compound, symmetry, system, method, result, experimental value
SrCoO6Br, P312, -, PET-OMat-S (machine-learned potential), G_H 50.88 GPa; isotropic Young's modulus in the Voigt–Reuss–Hill (VRH) scheme 131.4 GPa; single-crystal elastic constant C11 222.4 GPa; single-crystal elastic constant C12 89.24 GPa; single-crystal elastic constant C13 53.11 GPa; single-crystal elastic constant C33 142.1 GPa, -
MoN, P6₃/mmc, uniaxial [0001] strain of +1.5%, LDA, average volume per atom 9.8 Å³ per atom, unstrained MoN (P63mc): volume = 10.01 Å³/atom (diffraction)